DFT results

[r2SCAN+rVV10] AuZrTe₂ (#38): volume = 24 Å³ per atom
[r2SCAN+rVV10] CuGa₅Te₈ (#5): volume = 30 Å³ per atom
[r2SCAN] Y3Pd2AgIn3 (P-62m): volume = 22 Å³ per atom
[r2SCAN] Hf₄CO (#14): volume = 16 Å³ per atom
[r2SCAN] Li₂MgRuO₄ (#10): volume = 9 Å³ per atom
[r2SCAN+U] AcMn2SnO6 (P1): volume = 13 Å³ per atom
[r2SCAN] Mg₂InSn₂ (#65): volume = 26 Å³ per atom
[r2SCAN+U] Eu₂FeSbO₇ (#74): volume = 13 Å³ per atom
[r2SCAN] Ba₃CeRu₂O₉ (#194): volume = 15 Å³ per atom; vs lab value: volume 14.53 Å³/atom (diffraction)
[r2SCAN] SrMg₂InGa (#107): volume = 26 Å³ per atom
[r2SCAN] SrBeNpN₃ (#11): volume = 14 Å³ per atom
[r2SCAN] Sr₂MgGa₂ (#127): volume = 29 Å³ per atom
[r2SCAN] BaCu2Ga (Pmmn): volume = 22 Å³ per atom
[r2SCAN+rVV10] La₂RhAs₂ (#194): volume = 25 Å³ per atom
[r2SCAN+U+rVV10] C₂H₈N₂O₇V₂Zn₂ (#4): volume = 10 Å³ per atom; vs lab value: volume 10.08 Å³/atom (296 K, diffraction)
[r2SCAN] Nb₂Fe₃Zn (#194): volume = 14 Å³ per atom
[r2SCAN] LaAg₃Zn (#107): volume = 22 Å³ per atom
[r2SCAN+rVV10] C₁₆H₁₂N₆O₂ (#14): volume = 9 Å³ per atom
[r2SCAN] VFePt (#63): volume = 14 Å³ per atom
[r2SCAN] Ba₆PdAg₂Au (#14): volume = 42 Å³ per atom
[r2SCAN+U+rVV10] (NH₄)₂Fe(C₂O₄)Cl₃·2H₂O (#11): volume = 11 Å³ per atom; vs lab value: volume 10.74 Å³/atom (293 K, diffraction)
[r2SCAN] YPdIn (#62): volume = 22 Å³ per atom
[r2SCAN] SrTiNiAs₂ (#119): volume = 20 Å³ per atom
[r2SCAN+rVV10] C₁₆H₁₅N₃O (#4): volume = 9 Å³ per atom